First-principles data

Experiment gives unstrained NiGa2S4 (trigonal layered, P-3m1) an optical gap of 1.5 eV (single crystal, reflectance with Kramers-Kronig analysis). DFT-LDA predicts that monoclinic NiGa2S4 (space group C2/m, #12) (ε = +1.5% along [010], all other strain components zero) has a calculated band gap of 0.0 eV.
WC gives Sr2Au3Sb3O8 (space group R32) (on the lattice of Ba2Au3Sb3O8) a calculated band gap of 0.0 eV.
GGA-PBE predicts that tetragonal BaFe2PAs (space group I4mm, #107) has a calculated band gap of 0.0 eV.
GW (G₀W₀@PBE) predicts that tetragonal perovskite PbTiO3 has a calculated band gap of 3.5 eV.
GGA-PBE predicts that monoclinic Zn2As2O7 (space group C2/m, #12) ((010)-plane biaxial strain: +2.4%, cell clamped out of plane) has a calculated band gap of 1.6 eV.
PBEsol+U gives trigonal MgZnSe2 (space group P3m1, #156) a calculated band gap of 1.6 eV.
In the lab, GeS0.25Se0.75 (alloy, Pnma) shows a band gap of 1.27 eV (nanostructure, diffuse reflectance). HSE06@PBE predicts that monoclinic Ge4SSe3 (space group Pm, #6) (under biaxial strain of +1% in the (001) plane) has a calculated band gap of 1.5 eV.
In experiments on SnO2 (P42/mnm), the band gap is 3.5 eV (n-type electrode). PBE0 gives trigonal SnO2 (space group P3221, #154) a calculated band gap of 4.1 eV.
AM05 gives tetragonal Al3InN4 (space group I4/mmm, #139) a calculated band gap of 2.3 eV.
DFT-LDA predicts that full-Heusler MnNi2Ge (under 2.5 GPa pressure) has a calculated band gap of 0.0 eV.
GW (G₀W₀@LDA) gives trigonal GaAlN2 (space group P3m1, #156) ((0001)-plane biaxial strain: -2.4%, cell clamped out of plane) a calculated band gap of 4.4 eV.
revPBE predicts that tetragonal Sn2AlTaO6 (space group P4/mmm, #123) has a calculated band gap of 1.3 eV.